Computed values

InGe (space group I-4m2); GGA-PBE; formation energy 0.19 eV/atom
orthorhombic CoNiSi2 (space group Pmc2_1, no. 26); SevenNet-0 (machine-learned potential); formation energy -0.56 eV/atom
tetragonal ordered CdS0.5Se0.5 (space group P4/nmm, no. 129); PET-OMat-S (machine-learned potential) (remark: doubtful: it includes the strain energy of another functional's geometry); formation energy -0.49 eV/atom
orthorhombic Co4Ir2NbW (space group Amm2, no. 38); GGA-PBEsol; formation energy -0.28 eV/atom
hexagonal HgIn5 (space group P-6m2, no. 187); DFT-LDA (remark: doubtful: it includes the strain energy of another functional's geometry); formation energy 0.03 eV/atom
orthorhombic CoNiPdRu (space group Pmmm, no. 47); GGA-PBE; formation energy 0.20 eV/atom
hexagonal LiRu3Si2 (space group P6/mmm, no. 191); GGA-PBE (remark: doubtful: it includes the strain energy of another functional's geometry); formation energy -0.02 eV/atom
chalcopyrite CuGaS2 (space group I-42d); GGA-PBE; formation energy -0.59 eV/atom
monoclinic Al2Ga2N3Sb (space group Pm, no. 6); DFT-LDA (remark: doubtful: it includes the strain energy of another functional's geometry); formation energy -0.73 eV/atom
monoclinic Ge3O8Zr (space group P2/m, no. 10); vdW-DF-cx (remark: doubtful: it includes the strain energy of another functional's geometry); formation energy -2.12 eV/atom
RbKNb2O6 (space group P4/mmm); DFT-LDA (remark: doubtful: it includes the strain energy of another functional's geometry); formation energy -2.94 eV/atom
tetragonal AuGa3La (space group I-4m2, no. 119); GGA-PBEsol (remark: doubtful: it includes the strain energy of another functional's geometry); formation energy -0.67 eV/atom
cubic perovskite BaGeO3 (space group Pm-3m), started as Pm-3m; GGA-PBEsol; formation energy -2.27 eV/atom
Ba2RuTaO6 (space group P4/mmm); GGA-PBE; formation energy -2.46 eV/atom
trigonal Al2GaP3 (space group P3m1, no. 156); GGA-PBEsol; formation energy -0.52 eV/atom
Heusler Ag2LiSn; PBEsol+D3(BJ) (remark: doubtful: it includes the strain energy of another functional's geometry); formation energy -0.25 eV/atom
monoclinic HfO6Pb2Sn (space group C2/m, no. 12); DFT-LDA; formation energy -2.27 eV/atom
trigonal ordered Ta0.25Nb0.75N (space group P3m1, no. 156); PET-OMAD-S (machine-learned potential); formation energy -1.15 eV/atom
tetragonal ordered NaCuSe0.5Te0.5 (space group P4mm, no. 99); PET-OMat-S (machine-learned potential); formation energy -0.53 eV/atom
trigonal ordered Sc0.5Al0.5N (space group P3m1, no. 156); GGA-PBE; formation energy -1.45 eV/atom
Hf2ZrC3 (space group I4/mmm); PET-OMat-S (machine-learned potential); formation energy -0.97 eV/atom
hexagonal Ge3Hf3N8 (space group P-6, no. 174); PET-OMat-S (machine-learned potential); formation energy -0.75 eV/atom
rhombohedral AgCs2F12Mn3 (space group R-3m, no. 166); PBE+U; formation energy -2.75 eV/atom
orthorhombic As2O5 (space group Fdd2, no. 43); PBE+D3; formation energy -0.73 eV/atom [experiment: As2O5 (amorphous): formation enthalpy = -925 kJ/mol (298.15 K)]
orthorhombic KO3Ta (space group Amm2, no. 38); GGA-PBE; formation energy -2.67 eV/atom [experiment: KO3Ta (perovskite, Pm-3m): formation enthalpy = -1408 kJ/mol (powder, calorimetry)]
trigonal Al3CoIrNi (space group P3m1, no. 156); GGA-PBEsol; formation energy -0.72 eV/atom
triclinic BrGdMoO4 (space group P-1, no. 2); PBE+U; formation energy -2.63 eV/atom
monoclinic Ga2InO6Sc (space group Cm, no. 8); r2SCAN meta-GGA (remark: doubtful: it includes the strain energy of another functional's geometry); formation energy -2.34 eV/atom
rhombohedral Ag2LiPd2Y3 (space group R-3m, no. 166); GGA-PBE; formation energy -0.25 eV/atom
tetragonal BrClZr (space group P4/nmm, no. 129); SevenNet-l3i5 (machine-learned potential); formation energy -0.86 eV/atom
trigonal ordered AlSe0.25S0.75 (space group P3m1, no. 156); PBE+D3(BJ); formation energy -0.85 eV/atom
trigonal As2Be2Mg (space group P-3m1, no. 164); r2SCAN meta-GGA (remark: doubtful: it includes the strain energy of another functional's geometry); formation energy -0.44 eV/atom